Co2CuSn4 in R-3m, (10-11) surface, 7.0 Å film by r2SCAN -> average nearest-neighbor distance 2.555 Å, geometric slab thickness excluding atomic radii 5.426 Å, minimum atomic pair distance r_min 2.478 Å
Cu2S3SeSnZn in P1, #1, substitutional Te on the S site (Te_S) (site 2 of 3), 1 in 12 by PBEsol -> calculated E_gap (HOMO-LUMO) 0.035 eV
PbVAsO6 in P312, (11-20) surface, 5.0 Å film by r2SCAN -> specific surface energy 0.26 J/m^2
BS3Y4 in Cmmm, #65 by r²SCAN-L -> ΔH_f -1.83 eV atom⁻¹
BiSBr in P21/m, neutral Bi vacancy, 24-atom cell by r²SCAN+D4 -> total spin magnetic moment of the cell 1 Bohr magnetons, maximum local spin moment 0.293 Bohr magnetons
Ag5ScY4 in P4/mmm, #123, (101) slab, 10.3 Å film by LDA -> work function Φ 3.76 eV
CrFeSi in F-43m, (110) surface, 13.1 Å film by PBEsol -> work function Φ 4.73 eV
Ba2CaO6Ru in Fm-3m, #225, (110) slab, 11.7 Å film by PBEsol (remark: not the ground state) -> specific surface energy 0.90 J/m^2
F6Mg2Sr in P-31m, #162, (11-20) slab, 10.5 Å film by BLYP -> calculated minimum direct band gap 6.183 eV
MnGaSi in I4/mmm, (110) surface, 8.3 Å film by HSE06 -> net magnetization 0.96 Bohr magnetons per atom
CrH6K3 in Fm-3m, #225, (110) slab, 8.9 Å film by BLYP -> maximum local spin moment 2.679 Bohr magnetons
Al6CoGa2 in P-62m, #189, (10-10) slab, 17.8 Å film by HSE06 -> density of states N(E) averaged over approximately E_F ± 0.2 eV 0.245 states/eV per atom
Ni2P2Sc in P-3m1, #164, neutral Ni antisite on the P site (Ni_P), 30-atom cell by r2SCAN -> density of states N(E) averaged over approximately E_F ± 0.4 eV 0.675 states/eV per atom
Pd9Te16N2 in P1, middle pair by HSE06 (remark: doubtful: it includes the strain energy of another functional's geometry) -> defect–defect interaction energy (negative if attractive) -0.896 eV
Ta3MoSi2 in Fmm2 by HSE06 (remark: doubtful: it includes the strain energy of another functional's geometry) -> ΔH_f -0.57 eV atom⁻¹
In4NO7Sr2 in P1, #1, close pair by MS-B86bl -> total spin magnetic moment of the cell 2 Bohr magnetons, maximum local spin moment 0.586 Bohr magnetons
Al2BiFeO6 in R3, #146, neutral O vacancy (V_O) (4-fold site), 40-atom cell by optB88-vdW (remark: not the ground state) -> total spin magnetic moment of the cell 18 Bohr magnetons, maximum local spin moment 3.908 Bohr magnetons
Y3PtAu2In3 in P31m, neutral Y-on-In antisite, 27-atom cell, from the pure elements by HSE06 (remark: doubtful: it includes the strain energy of another functional's geometry) -> ΔE_f 0.49 eV
ordered Cd0.6Hg0.4Se in R3m, #160, (11-20) slab, 4.3 Å film by HSE06 -> calculated minimum direct band gap 2.341 eV
ordered ZnS0.2Se0.8 in I-4, #82, substitutional I on the Se site (I_Se), 1 in 16 by HSE06 -> calculated widest DOS gap near the Fermi level E_F 2.455 eV, calculated E_gap (HOMO-LUMO) 0.000 eV [lab value: ZnS0.2Se0.8 (P63mc): band gap = 2.84 eV (nanostructure, UV-vis absorption edge)]
dinickel boride in I4/mcm, #140 by r2SCAN -> density of states N(E) averaged over approximately E_F ± 0.4 eV 0.625 states/eV per atom
Li2O6TeTi in R3, #146, substitutional Zn on the Li site (Zn_Li) (3-fold site), 1 in 8 by PBEsol -> substitutional energy 2.00 eV
Ag4BaPd2 in I4/mmm, #139, (100) slab, 10.5 Å film by SG4 -> work function Φ 3.43 eV
CdSe2Te2Zn3 in P3m1, #156, (11-20) slab, 10.5 Å film by PBEsol -> conduction band minimum below the vacuum level 3.89 eV